Simulation summary

Q: What does r²SCAN give for Na2GeTeO6 (space group R3)?
A: The average volume per atom is 12.0 Å^3/atom.
As measured, Na2GeTeO6 (P-31c) has a volume of 11.96 Å³/atom (diffraction).

Task: estimate the r2SCAN+rVV10 result for Cs2NbO2N (space group Pnma).
Answer: average volume per atom 24.0 Å^3/atom

Task: estimate the r²SCAN result for LiSn2As2 (space group R-3m).
Answer: average volume per atom 23.8 Å^3/atom

Q: What does r²SCAN give for Ti2NbB2 (space group P4/mbm)?
A: The average volume per atom is 12.0 Å^3/atom.

Task: estimate the PBEsol result for Ca5Y7Cu6Si6 (space group P-3m1).
Answer: average volume per atom 24.2 Å^3/atom

Task: estimate the r²SCAN result for PbNbS2 (space group P6_3/mmc).
Answer: average volume per atom 22.1 Å^3/atom

Q: What does r²SCAN give for ThRu2Al (space group Fm-3m)?
A: The average volume per atom is 17.8 Å^3/atom.

Q: What does HSE06 give for YBiAl2O6 (space group R3)?
A: The average volume per atom is 10.5 Å^3/atom.

Task: estimate the r2SCAN+rVV10 result for YNi4As2 (space group P4_2/mnm).
Answer: average volume per atom 13.7 Å^3/atom

Q: What does r2SCAN+rVV10 give for manganic chloride (space group Cc)?
A: The average volume per atom is 22.2 Å^3/atom.

Q: What does r²SCAN give for La3Pd4Si4 (space group Immm)?
A: The average volume per atom is 20.5 Å^3/atom.

Task: estimate the rev-vdW-DF2 result for Si2Se3Cl2 (space group Amm2).
Answer: average volume per atom 26.1 Å^3/atom